* CsLi4Pb2Cl13 in P1: r2SCAN+rVV10 mean atomic volume 25 Å³ per atom
* RuIrP in F-43m: r2SCAN mean atomic volume 14 Å³ per atom
* LiLu2Os in Fm-3m: r2SCAN mean atomic volume 19 Å³ per atom
* TiOBr2 in C2/m: r2SCAN+rVV10 mean atomic volume 22 Å³ per atom
* CeNiGe in P63/mmc, NSP calculation: r2SCAN mean atomic volume 19 Å³ per atom [lab value: CeNiGe (Pnma): volume = 18.83 Å³/atom (diffraction)]
* Nb2HSe4 in Pmma: r2SCAN mean atomic volume 20 Å³ per atom
* ScGeO2N in C2/m: HSE06 mean atomic volume 12 Å³ per atom
* HgTh2N2 in I4/mmm: r2SCAN mean atomic volume 22 Å³ per atom